In1 O6 Sc3 (space group Cm)
functional: GGA-PBEsol
volume: 12.3 Å3/atom

zinc-blende GaAs (space group F-43m)
functional: GGA-PBE
volume: 23.7 Å3/atom
observed: volume 22.59 Å³/atom (diffraction)

N3 Nb2 Ta1 (space group P-3m1), at a pressure of 5 GPa
functional: MACE-MPA-0 (machine-learned potential)
remark: doubtful: it relaxed to a cell whose proportions differ from the given one's by over 8%
volume: 10.9 Å3/atom

La2AgCuSi2 (space group P-6m2)
functional: PET-OMat-S (machine-learned potential)
volume: 22.7 Å3/atom

Mn2 O8 Se2 Te1 (space group C2/c)
functional: PBE+U
volume: 16.9 Å3/atom

C2 Ge1 Ta1 (space group P63mc)
functional: LDA
volume: 12.8 Å3/atom

Ga3 In1 Sb4 (space group R3m)
functional: MACE-MPA-0 (machine-learned potential)
volume: 31.4 Å3/atom

trigonal elemental selenium (space group P3121), uniaxially strained by +1% along [11-20]
functional: r2SCAN+D3(BJ)
volume: 27.1 Å3/atom
observed: unstrained Se (P3221): volume 27.10 Å³/atom (diffraction)

Co3 Ta1 (space group R-3m)
functional: GGA-PBEsol
volume: 11.5 Å3/atom
observed: volume 12.21 Å³/atom (diffraction)

Ge1 S1 Sb2 Te3 (space group R3m)
functional: LDA
volume: 27.5 Å3/atom

Au1 Sb1 Se5 Sn2 (space group P3m1)
functional: GGA-PBE
volume: 26.2 Å3/atom

α-caesium tin iodide, uniaxially strained by -1.6% along [001]
functional: PW91
volume: 49.3 Å3/atom
observed: unstrained CsSnI3 (Pnma): volume 43.59 Å³/atom (300 K, diffraction)